First-principles data

PBEsol run on orthorhombic Ge1 Si1 W1(010) slab (space group Cmcm, orthorhombic), t_film = 12.1 Å finished: average DOS within approximately ±0.2 eV of the Fermi level = 0.527 states/eV per atom
LDA run on tetragonal Li1 P1 Si1 Zr1 (space group P4/nmm, tetragonal) finished: B_0 = 113 GPa
PBE run on rhombohedral Ag1 La1 O2(11-20) slab (space group R-3m, rhombohedral), t_film = 7.7 Å finished: IP = 4.3 eV
PBE run on GeSi7 (space group R3), neutral Ge-on-Si antisite (site 1 of 3), 32-atom cell finished: average DOS within approximately ±0.4 eV of the Fermi level = 0.123 states/eV per atom
PBE run on tetragonal LaCuOTe (lanthanum copper oxytelluride) (space group P4/nmm, tetragonal), neutral hydrogen in an interstitial position (H_i), 32-site supercell finished: theoretical widest DOS gap near the Fermi level E_F = 0.953 eV, theoretical occupied-unoccupied gap = 0.161 eV [observed: undoped LaCuOTe (P4/nmm): band gap = 2.29 eV (powder, 293 K, diffuse reflectance)]
PBEsol run on A15 Mo3Ga (space group Pm-3n), Zn substituting for Ga, 1 in 8 finished: a = 4.912 Å, mean dopant–neighbour distance over the 12 closest atoms = 2.740 Å, per-atom volume change ΔV/V_0 = -0.139 %
PBEsol run on trigonal Ga2 Lu1 O6 Sc1 (space group P-3m1, trigonal) finished: Voigt–Reuss–Hill shear modulus = 83.61 GPa, Young's modulus E in the Hill approximation = 219.0 GPa, maximum zone-centre vibrational frequency of the computational cell = 685.4 1/cm, ν_H = 0.309, aggregate compressional wave velocity V_P = 6.744 km s⁻¹, speed of sound (shear waves, polycrystal) = 3.542 km s⁻¹
LDA run on trigonal Cl6 Ni1 Rb2 Zn1 (space group P-3m1, trigonal) finished: magnetic moment per atom = 0.2 μ_B/atom
PBEsol run on orthorhombic In2 Se2 Te2 Zn1 (space group Fmm2, orthorhombic) finished: formation enthalpy = -0.4 eV/atom
PBE run on monoclinic HfTiO4 (hafnium titanate) (space group P21/m, monoclinic), (010) facet, t_film = 7.3 Å finished: theoretical minimum direct energy gap = 3.534 eV
LDA run on triclinic Br3 Cl5 Mg2 Zn2 (space group P1, triclinic) finished: electron band mass = 0.36 mₑ
PBE run on tetragonal Ca1 Cl1 P1 Sr1(110) slab (space group P4/mmm, tetragonal), t_film = 9.1 Å (remark: doubtful: it includes the strain energy of another functional's geometry) finished: E_surf = 0.3 J m-2